Simulation summary

Compound	Space group	System	Theory	Remark	top zone-centre optical mode [1/cm]	expt.
As2 Ga1 In4 P3	No. 160	-	PBEsol	without LO-TO splitting	326	-
Na6 O1 Po2	No. 164	-	r2SCAN	without LO-TO splitting	365	-
B1 In3 N4	No. 215	-	PET-OMat-S (machine-learned potential)	without LO-TO splitting	654	-
ZrSn2S2Se4	P3m1	+2.4% uniaxial strain along [0001]	r2SCAN+D3(BJ)	without LO-TO splitting	325	-
K1 Li1 S2 Sn1	No. 12	at 3 GPa	PBEsol	without LO-TO splitting	488	-
Au2 Li1 Na1 Pb2 Te4	No. 3	-3% uniaxial strain along [100]	PET-OMat-S (machine-learned potential)	without LO-TO splitting	197	-
delafossite ScCuO2	No. 166	-2.4% uniaxial strain along [1-100]	r2SCAN+D3(BJ)-ATM	without LO-TO splitting	710	-
Cd1 In2 N4 Si1	No. 121	at 10 GPa	r2SCAN	without LO-TO splitting	842	-
F2 H1 K1	No. 194	-	PBEsol	without LO-TO splitting	2112	F2 H1 K1 (I4/mcm): highest zone-centre phonon 1450 cm⁻¹ (infrared absorption between 90 and 293 K)
ScTiSnN	P-3m1	-	PBEsol	without LO-TO splitting	569	-
Ag1 Mg2 Sc3	No. 123	-	PET-OMat-S (machine-learned potential)	without LO-TO splitting	255	-
Au1 Cu4 Hf1	No. 216	-	PET-OMat-S (machine-learned potential)	without LO-TO splitting	335	-